trigonal AlGaNP in P3m1, under uniaxial strain of -2.4% in the [11-20] direction | DFT-PBEsol | unit-cell edge length a 3.508 angstrom | c-axis length 5.831 angstrom | theoretical density 3.854 g/cm^3 | mean NN distance 2.025 angstrom | shortest Ga–X distance (X in the first shell) 2.070 angstrom | largest Ga–ligand distance in the first coordination shell 2.335 angstrom
Sn2S2SeTe in P3m1, -2% biaxial strain in the (0001) plane | PBE+D3(BJ) | unit-cell edge length a 3.723 angstrom | c-axis length 12.27 angstrom | theoretical density 5.727 g/cm^3 | mean NN distance 2.674 angstrom | shortest S–X distance (X in the first shell) 2.597 angstrom | largest S–ligand distance in the first coordination shell 2.601 angstrom
rhombohedral ordered In0.75Al0.25P0.5Sb0.5 in R3m, under uniaxial strain of +1% in the [11-20] direction | DFT-PBEsol | unit-cell edge length a 4.300 angstrom | c-axis length 42.53 angstrom | theoretical density 4.917 g/cm^3 | mean NN distance 2.609 angstrom | shortest Sb–X distance (X in the first shell) 2.668 angstrom | largest Sb–ligand distance in the first coordination shell 2.785 angstrom
TaNb2C3 in P-6m2 | DFT-PBEsol | unit-cell edge length a 3.685 angstrom | c-axis length 13.17 angstrom | theoretical density 8.638 g/cm^3 | mean NN distance 2.127 angstrom
orthorhombic CdGeO2Br2 in Pmm2, at 3 GPa | PBE+D3(BJ) | unit-cell edge length a 3.384 angstrom | lattice parameter b 3.648 angstrom | c-axis length 8.658 angstrom | theoretical density 5.854 g/cm^3 | mean NN distance 2.171 angstrom | shortest Cd–X distance (X in the first shell) 2.191 angstrom
orthorhombic ordered GaAs0.8Sb0.2 in Imm2, +0.5% (010) biaxial strain | DFT-PBEsol | unit-cell edge length a 4.094 angstrom | lattice parameter b 20.29 angstrom | c-axis length 5.768 angstrom | theoretical density 5.338 g/cm^3 | mean NN distance 2.471 angstrom | shortest As–X distance (X in the first shell) 2.452 angstrom
cubic ordered Al0.75Ga0.25P in P-43m | DFT-PBEsol | unit-cell edge length a 5.464 angstrom | theoretical density 2.796 g/cm^3 | mean NN distance 2.365 angstrom | shortest Al–X distance (X in the first shell) 2.366 angstrom | largest Al–ligand distance in the first coordination shell 2.366 angstrom
orthorhombic ordered W0.5Mo0.5C in Pmm2 | DFT (r2SCAN) | unit-cell edge length a 2.831 angstrom | lattice parameter b 2.916 angstrom | c-axis length 5.049 angstrom | theoretical density 12.10 g/cm^3 | mean NN distance 2.195 angstrom | shortest W–X distance (X in the first shell) 2.191 angstrom
tetragonal CuCa2O2Cl2 in I4/mmm | rev-vdW-DF2 | unit-cell edge length a 3.857 angstrom | c-axis length 14.96 angstrom | theoretical density 3.679 g/cm^3 | mean NN distance 2.323 angstrom; vs experimental value: a = 3.868, c = 15.032 Å (single crystal, 293 K, single-crystal X-ray diffraction)
orthorhombic ordered TiCl1.5I1.5 in Amm2, under uniaxial strain of +1% in the [100] direction | PBE+D3(BJ) | unit-cell edge length a 5.977 angstrom | lattice parameter b 11.58 angstrom | c-axis length 6.874 angstrom | theoretical density 4.068 g/cm^3 | mean NN distance 2.549 angstrom | shortest Ti–X distance (X in the first shell) 2.418 angstrom
MgSnTa2O8 in Amm2, -1% biaxial strain in the (010) plane | DFT-PBE | unit-cell edge length a 6.297 angstrom | lattice parameter b 5.723 angstrom | c-axis length 9.289 angstrom | theoretical density 6.279 g/cm^3 | mean NN distance 1.929 angstrom | shortest Ta–X distance (X in the first shell) 1.838 angstrom
orthorhombic ordered Hf0.25Ti0.75Si in Pmmm, +1.5% (010) biaxial strain | DFT-PBE | unit-cell edge length a 3.752 angstrom | lattice parameter b 4.274 angstrom | c-axis length 7.759 angstrom | theoretical density 5.797 g/cm^3 | mean NN distance 2.679 angstrom | shortest Ti–X distance (X in the first shell) 2.651 angstrom
antifluorite K2Se in Fm-3m | DFT (LDA) | unit-cell edge length a 7.453 angstrom | theoretical density 2.522 g/cm^3 | mean NN distance 3.227 angstrom; vs experimental value: a = 7.692 Å (antifluorite), density 2.29 g/cm³
tetragonal ordered PbZr0.5Ti0.5O3 in I4/m | DFT-PBE | unit-cell edge length a 5.727 angstrom | c-axis length 8.199 angstrom | theoretical density 8.021 g/cm^3 | mean NN distance 2.137 angstrom
Cr2PtBC in Cmcm | DFT-PBE | unit-cell edge length a 2.768 angstrom | lattice parameter b 11.32 angstrom | c-axis length 12.94 angstrom
hexagonal ordered ScGa0.5Al0.5O3 in P-6m2, -2.4% (0001) biaxial strain | DFT-PBEsol | unit-cell edge length a 3.176 angstrom | c-axis length 11.88 angstrom | theoretical density 4.523 g/cm^3 | mean NN distance 1.929 angstrom | shortest O–X distance (X in the first shell) 1.834 angstrom | largest O–ligand distance in the first coordination shell 2.105 angstrom
monoclinic NbTa2CN2 in Pm | DFT (r2SCAN) | unit-cell edge length a 5.211 angstrom | lattice parameter b 2.927 angstrom | c-axis length 5.286 angstrom | theoretical density 11.70 g/cm^3 | mean NN distance 2.091 angstrom | lattice parameter β (conventional cell) 119.4 deg
cubic Ir7Cr4Si6 in Im-3m | DFT-PBE | unit-cell edge length a 7.874 angstrom
MoReS2Te2 in P-6m2 | r2SCAN+D3(BJ) | unit-cell edge length a 3.395 angstrom | c-axis length 12.99 angstrom | theoretical density 7.702 g/cm^3 | mean NN distance 2.553 angstrom
cubic SnS2 in Fd-3m | DFT (r2SCAN) | unit-cell edge length a 10.44 angstrom | theoretical density 4.274 g/cm^3 | mean NN distance 2.578 angstrom | shortest S–X distance (X in the first shell) 2.578 angstrom | largest S–ligand distance in the first coordination shell 2.578 angstrom; vs experimental value: SnS2 (berndtite (beta), P-3m1): density 4.46 g/cm³
trigonal ordered MoS0.25Se1.75 in P3m1, +1.6% (0001) biaxial strain | PBE+D3(BJ) | unit-cell edge length a 3.313 angstrom | c-axis length 25.13 angstrom | theoretical density 6.732 g/cm^3 | mean NN distance 2.518 angstrom | shortest Se–X distance (X in the first shell) 2.534 angstrom | largest Se–ligand distance in the first coordination shell 2.543 angstrom
MoSTe in P-3m1 | PBE+D3(BJ) | unit-cell edge length a 3.320 angstrom | c-axis length 12.93 angstrom | theoretical density 6.878 g/cm^3 | mean NN distance 2.515 angstrom
orthorhombic VNbTi2N4 in Pmmm | DFT (r2SCAN) | unit-cell edge length a 3.001 angstrom | lattice parameter b 4.269 angstrom | c-axis length 6.022 angstrom | theoretical density 6.362 g/cm^3 | mean NN distance 2.095 angstrom | shortest N–X distance (X in the first shell) 2.076 angstrom
TiNiCu in I4mm | DFT (LDA) | unit-cell edge length a 3.063 angstrom | c-axis length 7.722 angstrom | theoretical density 7.800 g/cm^3 | mean NN distance 2.493 angstrom | shortest Cu–X distance (X in the first shell) 2.509 angstrom | largest Cu–ligand distance in the first coordination shell 2.572 angstrom